Simulation summary

* strontium magnesium titanium oxide SrMg2Ti2O7 in Imm2, No. 44: HSE06 hybrid DFT calculated VBM–CBM gap 3.77 eV
* thallium silver plutonium sulfide Tl4AgPu3S8 in R-3m, No. 166: HSE06 hybrid DFT calculated VBM–CBM gap 0.00 eV
* Cs2I5OU in I4mm, No. 107: HSE06 hybrid DFT calculated VBM–CBM gap 2.76 eV
* lithium praseodymium titanium oxide LiPrTiO4 in P4/nmm, No. 129: r2SCAN meta-GGA (remark: 4f levels left out) calculated VBM–CBM gap 2.84 eV
* cesium strontium copper hydride Cs2SrCu2H6 in R-3m, No. 166: HSE06 hybrid DFT calculated VBM–CBM gap 2.98 eV
* Mg3ZnBi intermetallic in P21/m, No. 11: r2SCAN meta-GGA calculated VBM–CBM gap 0.00 eV
* zinc palladium fluoride ZnPdF4 in C2/c, No. 15: r2SCAN meta-GGA calculated VBM–CBM gap 2.07 eV
* C18H26N2O10P2 in P-1, No. 2: HSE06 hybrid DFT calculated VBM–CBM gap 4.66 eV
* HfTaN in P3m1: HSE06 hybrid DFT calculated VBM–CBM gap 0.00 eV
* SrTa2O6 in Pnma: GW (G₀W₀@r²SCAN) calculated VBM–CBM gap 5.30 eV [measured: band gap 4.4 eV (powder, diffuse-reflection absorption spectroscopy)]
* sodium magnesium iron fluoride NaMgFeF6 in P321, No. 150: r²SCAN+U calculated VBM–CBM gap 3.86 eV
* KO9P3Yb in P-6c2, No. 188: HSE06 hybrid DFT calculated VBM–CBM gap 1.94 eV
* copper magnesium oxide Cu11Mg4O15 in Pmm2, No. 25: r²SCAN+U calculated VBM–CBM gap 1.16 eV
* bismuth scandium indium sulfide BiScIn2S6 in P21/m, No. 11: r²SCAN+rVV10 calculated VBM–CBM gap 2.01 eV
* rubidium thallium palladium chloride RbTlPdCl4 in Pmmm, No. 47: HSE06 hybrid DFT calculated VBM–CBM gap 2.68 eV
* Mg6HgPb2 in P-62m: r2SCAN meta-GGA calculated VBM–CBM gap 0.00 eV